Computed values

| Crystal | Symmetry | System | Functional | Result | experiment |
|---|---|---|---|---|---|
| B-phase VO2 | - | +5.4% shear strain between [010] and [001] | DFT-PBEsol | computed VBM–CBM gap 0.0 eV | VO2 (C2/m): band gap = 0.6 eV (give or take 0.1, in a phase that strain holds, at an unstated temperature, by infrared spectroscopy and ellipsometry, on a twinned crystal) |
| Fe2CoNi | I4/mmm | - | MACE-MPA-0 (machine-learned potential) | G_Hill 54.58 GPa; E_Hill 146.0 GPa; elastic modulus C11 187.7 GPa; elastic modulus C12 107.8 GPa; elastic modulus C13 148.2 GPa; elastic modulus C33 186.8 GPa | - |